Computed values

GdPt2 in Fd-3m; DFT-r2SCAN (remark: doubtful: it includes the strain energy of another functional's geometry); formation energy: -1.14 eV per atom [expt.: formation enthalpy -299.9 kJ/mol (powder, direct synthesis calorimetry)]